Mg2SeTe (I-42d) (at 6 GPa) was studied in revTPSS, where its computed E_g (direct) equals 2.818 eV. Within HSE06, tetragonal InGa₃P₂As₂ (P-4m2) is found to have a computed E_g (direct) of 1.523 eV. rock-salt MgSe (Fm-3m) was studied in WC, where its computed E_g (direct) equals 2.504 eV. In experiments on MgSe (zinc blende, F-43m), the band gap is 4.05 eV (300 K). Within PBE0@PBE, alpha-quartz SiO₂ (P3₁21) is found to have a computed E_g (direct) of 8.744 eV. In the lab, SiO2 (P42/mnm) shows an optical gap of 8.75 eV (single crystal, 290 K, optical absorption threshold). tetragonal LiZnPSe₄ (I-4) (in the unit cell of LiZnPS₄) was studied in HSE06, where its computed E_g (direct) equals 2.881 eV. Within HSE06, trigonal Pb₅SnS₄Se₂ (P-3m1) ((11-20) in-plane biaxial strain of +2.4%, no out-of-plane cell relaxation) is found to have a computed E_g (direct) of 0.815 eV. Within HSE06, tetragonal GaNbO₄ (I-4) is found to have a computed E_g (direct) of 6.573 eV. Within HISS+SOC, rhombohedral Sb₂Te₃ (+3.6% [1-100]/[11-20] shear strain) (remark: doubtful: the gap is so narrow that the bands may be crossed or inverted) is found to have a computed E_g (direct) of 0.050 eV. tetragonal LaSbO₄ (I4₁/a) was studied in r2SCAN+D3(BJ), where its computed E_g (direct) equals 3.535 eV. monoclinic YAgS₂ (C2) (in the unit cell of ScAgS₂) was studied in rVV10, where its computed E_g (direct) equals 1.581 eV. MgGeO3 (Pmma) was studied in HSE06+D3(BJ), where its computed E_g (direct) equals 4.143 eV. When MgGeO3 (Pbca) is measured, the optical gap is 5.68 eV (polycrystal, 295 K, diffuse reflectance). ICl3 (P-1) (at 4 GPa) was studied in HISS, where its computed E_g (direct) equals 3.149 eV.